First-principles data

When orthorhombic AlGa2B3N6 [Amm2, orthorhombic] is calculated with PET-MAD-S 1.6+D3(BJ) (machine-learned potential), the volume is 11.8 Å³/atom.

When Pb3NiTe4 [R3m] is calculated with rev-vdW-DF2, the density of states within about 0.2 eV of the Fermi level is 0.700 states/eV per atom.

We ran AM05 on monoclinic In5AlP6 [Cm, monoclinic] and found that its mean electron mass is 0.07 m_e.

We ran PET-OMAD-S (machine-learned potential) on zinc-blende indium monoarsenide [F-43m, cubic] (+2% uniaxial strain along [001], other dimensions held) and found that its energy relative to the unstrained cell is 2.653 meV/atom and its uniaxial stress, positive in tension is 1.464 GPa.

We ran PET-OMat-S+D3(BJ) (machine-learned potential) on Y3Sc4N7 [C2/m] and found that its shear modulus (Hill average) is 137.5 GPa and its Young's modulus (Hill average) is 328.5 GPa.

We ran MACE-MPA-0 (machine-learned potential) on Lu2GaScSe6 [P-6m2] and found that its bulk modulus is 57 GPa.

Experimentally, SnTl4S4 (P21/c) has a volume of 28.52 Å³/atom (293 K, diffraction). When cubic SnTl4S4 [P-43m, cubic] is calculated with PET-MAD-S 1.6 (machine-learned potential), the volume is 30.4 Å³/atom.

In the lab, Al2GaN3 (alloy, P63mc) shows a band gap of 4.87 eV (film, optical transmittance and reflectance). We ran PBEsol on monoclinic Al2GaN3 [Cm, monoclinic] (-1.5% biaxial strain in the (010) plane) and found that its calculated smallest direct gap is 3.405 eV.